Computed values

hcp Ru, -1% biaxial strain in the (0001) plane; DFT (PBEsol) (remark: doubtful); strain energy 6.638 meV per atom
Ga5Al5C6N2 [P3m1], +1.8% shear strain between [11-20] and [1-100]; DFT (PBEsol); average nearest-neighbour interatomic distance 1.944 Å; shortest bond length from C to its first coordination sphere 1.889 Å; d_max from C to its first coordination shell 2.250 Å
Ru7B3 [P63mc], +2% biaxial strain in the (10-10) plane; PET-MAD-S 1.6 (machine-learned potential); volume 11.6 A^3/atom; vs lab value: unstrained Ru7B3 (P63mc): volume = 11.37 Å³/atom (diffraction)
GaAl2N3 [P3m1]; HSE06@PBE; calculated smallest valence-to-conduction band gap at the same k-point 4.336 eV; vs lab value: GaAl2N3 (alloy, P63mc): band gap = 4.87 eV (film, optical transmittance and reflectance)